DFT results

| compound | space group | case | theory | remark | result | expt. |
|---|---|---|---|---|---|---|
| Co2NiSi6 | P-3m1 | - | DFT (LDA) | - | density of states within about 0.2 eV of the Fermi level 0.224 states/eV per atom | - |
| In2AlP3 | P3m1 | - | DFT-r2SCAN | - | volume 24 Å³/atom | - |
| wurtzite carborundum | - | -1.5% [11-20] uniaxial strain, lateral dimensions fixed | GFN1-xTB (tight binding) | - | energy relative to the unstrained cell 3.216 meV/atom; uniaxial stress, positive in tension -6.134 GPa | - |
| gallium monophosphide | - | (001) in-plane biaxial strain of +2.4% | MACE-MPA-0 (machine-learned potential) | - | volume 21 Å³/atom | unstrained GaP (F-43m): volume = 20.24 Å³/atom (diffraction) |
| Al3P2As | Cc | - | DFT-PBEsol | - | mean distance from the Al site to its 4 nearest neighbours 2.399 Å | - |
| Cs3ScI6 | Fm-3m | - | DFT-PBE | - | energy of formation -1.6 eV/atom | - |
| MgZnO2 | P-4m2 | (001) in-plane biaxial strain of -2% | HSE06@PBE | - | calculated band gap 3.6 eV | MgZnO2 (alloy, P63mc): band gap = 4.5 eV (film) |
| Ta2VNbO10 | Amm2 | - | MACE-MPA-0 (machine-learned potential) | - | volume 17 Å³/atom | - |
| Sc6Co7Tl16 | I4/mmm | - | DFT-PBE | - | volume 21 Å³/atom | - |
| fluorite-type MgF2 | Fm-3m | at 16 GPa | MACE-MPA-0 (machine-learned potential) | - | volume 9 Å³/atom | MgF2 (P42/mnm) at ambient pressure: volume = 10.87 Å³/atom (diffraction) |
| SrPbHf2O6 | Amm2 | - | DFT-PBEsol | - | volume 14 Å³/atom | - |
| SnSiO3 | P2/c | - | DFT-r2SCAN | - | calculated band gap 2.8 eV | - |
| GaGe3 | Fm-3m | - | DFT (LDA) | - | energy of formation 0.2 eV/atom | - |
| Ti3Mo3Si5 | Cm | P = 3 GPa | DFT-PBEsol | - | volume 15 Å³/atom | - |
| lead(II) zirconate | Amm2 | - | PET-OMat-S (machine-learned potential) | without LO-TO splitting | top optical phonon 534 cm-1 | - |
| pyrite-type iridium ditelluride | - | - | DFT (LDA) | - | density of states within about 0.4 eV of the Fermi level 0.664 states/eV per atom | - |